Calculated properties

Task: estimate the DFT (r2SCAN) result for trigonal CsSnIO6 (P312, no. 149).
Answer: distance to the next valence band 0.01 eV

Experiment gives Mn3Al2Si3O12 (Ia-3d) a bulk modulus of 177.6 GPa (isothermal).
Task: estimate the r2SCAN+U result for Mn3Al2Si3O12 garnet.
Answer: gap slope with pressure 25.4 meV/GPa, theoretical gap slope with log volume -4.53 eV, theoretical least direct gap slope with log volume -4.61 eV, log moment slope with log volume 0.05 and hydrostatic bulk modulus 179 GPa